Computed values

Compound, Space group, experimental value, Theory, Result
monoclinic KAgO₂, C2/m, -, HSE06, calculated minimum direct band gap 2.98 eV
defect chalcopyrite ZnGa2S4, I-4, -, HSE06, calculated minimum direct band gap 3.54 eV
tetragonal Cs₂Sr₂BiAs, P4mm, -, HSE06, calculated minimum direct band gap 1.53 eV
orthorhombic RbSbB₂O₆, Pmn2₁, -, HSE06, calculated minimum direct band gap 5.27 eV
rhombohedral K₃Ag₂Te₂Cl, R3̄m, -, HSE06, calculated minimum direct band gap 1.61 eV
cubic BeMoO₄, F4̄3m, -, r2SCAN, calculated minimum direct band gap 4.65 eV
cotunnite PbCl₂, -, "band gap 4.86 eV (probably a direct gap, at an unstated temperature, from optical spectra, on microcrystals embedded in NaCl)", PBE, calculated minimum direct band gap 3.89 eV
trigonal CoMnS₂, P3m1, -, r2SCAN+rVV10, calculated minimum direct band gap 0.96 eV
NaCdP, P63/mmc, -, HSE06, calculated minimum direct band gap 0.98 eV; mass density 4.03 g/cm³; ΔE vs. competing phases 57 meV atom⁻¹
orthorhombic RbLiSi₂O₅, P2₁2₁2, -, r2SCAN, calculated minimum direct band gap 5.31 eV
trigonal CsRb₂KS₄, P3m1, -, HSE06, calculated minimum direct band gap 2.64 eV
monoclinic KOH·H₂O, P2₁, -, HSE06+D3, calculated minimum direct band gap 6.37 eV; mass density 2.02 g/cm³; ΔE vs. competing phases 18 meV atom⁻¹